| crystal | symmetry | system | measured | method | remark | result |
|---|---|---|---|---|---|---|
| h-scandium(III) nitride | - | - | ScN (Fm-3m): electronic permittivity 8.3 (film, spectroscopic ellipsometry), refractive index 2.46 | GGA-PBEsol | doubtful | direction-averaged optical dielectric constant 8.561; long-wavelength index of refraction (isotropic average) 2.926 |
| MnFe6Pt | #65 | - | - | PET-OMat-S (machine-learned potential) | - | E_f 0.0 eV/atom |
| HfPI | #156 | - | - | PBE+D3(BJ) | - | volumetric mass density 7.146 g/cm³; mean nearest-neighbour distance 2.675 Å; a-axis lattice constant 3.801 Å; length of lattice vector c 6.245 Å; average Hf-site bond length (3 nearest neighbors) 2.511 Å |
| Ti4Y2O9 | #146 | - | - | MACE-MPA-0 (machine-learned potential) | without LO-TO splitting | ω_max(Γ) 466 1/cm |
| aluminum orthotantalate | #12 | uniaxial strain ε = -1.5% along [010] | unstrained AlTaO4 (C2/m): volume 11.73 Å³/atom (diffraction) | PET-OMat-S+D3(BJ) (machine-learned potential) | - | average volume per atom 12 Å³ per atom |
| GaAlSb2 | #12 | (001) biaxial strain, ε = -2% | - | r²SCAN | doubtful | elastic strain energy 6.032 meV per atom |
| SrSc2TiO6 | #146 | - | - | MACE-MPA-0 (machine-learned potential) | - | bulk modulus 137 GPa |
| delta-tungsten monocarbide | - | - | - | r²SCAN | - | total DOS at the Fermi energy 0.135 states/eV per atom |
| CoNi4Si10 | #166 | under an applied pressure of 3 GPa | - | SevenNet-l3i5 (machine-learned potential) | - | average volume per atom 13 Å³ per atom |
| AlB3N4 | #6 | uniaxial strain ε = +1% along [100] | - | GFN1-xTB (tight binding) | - | me* 0.60 m₀ |
| CdZnS2 | #156 | (11-20) biaxial strain, ε = -2% | - | GGA-PBEsol | without LO-TO splitting | ω_max(Γ) 336 1/cm |
| iridium sesquiselenide | #60 | - | - | r²SCAN | - | theoretical VBM–CBM gap 0.3 eV |
| Cu3Au-type TiPt3 | - | - | volume 14.80 Å³/atom (diffraction) | GGA-PBE | - | average volume per atom 15 Å³ per atom |
| Mg3PtSe2Te2 | #47 | - | - | GGA-PBEsol | - | average volume per atom 22 Å³ per atom |
| CrTi3HfN5 | #107 | - | - | AM05 | - | theoretical VBM–CBM gap 0.0 eV |
| Ca2Bi | I4/mmm | - | a = 4.72, c = 16.54 Å (X-ray diffraction) | GGA-PBEsol | - | volumetric mass density 4.984 g/cm³; mean nearest-neighbour distance 3.230 Å; a-axis lattice constant 4.785 Å; length of lattice vector c 16.83 Å; d_avg (Ca site to first-shell neighbours) 3.366 Å |
| GaSc3O6 | #146 | - | - | r²SCAN | - | average volume per atom 11 Å³ per atom |
| TaCu | #194 | - | - | vdW-DF2 | - | E_f 0.6 eV/atom |
| B2 PdMn | #221 | (110) biaxial strain, ε = -1.5% | - | SevenNet-0 (machine-learned potential) | - | elastic strain energy 4.830 meV per atom; mean in-plane stress σ∥ (positive = tensile) -3.462 GPa |
| ScH2F | #123 | - | - | HSE03 | - | theoretical minimum direct band gap 3.430 eV |
| Ba2TiSnO6 | #225 | - | - | MACE-MPA-0+D3(BJ) (machine-learned potential) | - | E_f -2.9 eV/atom |
| Sc2GaAl3N6 | #8 | (100) biaxial strain, ε = +2% | - | GGA-PBEsol | - | theoretical VBM–CBM gap 1.1 eV |
| LiBiGe2O6 | #123 | - | - | PET-OMAD-S (machine-learned potential) | - | average volume per atom 11 Å³ per atom |
| C14 ScFe2 | #194 | spin-paired calculation | - | GGA-PBE | - | density of states within about 0.4 eV of the Fermi energy 1.502 states/eV per atom |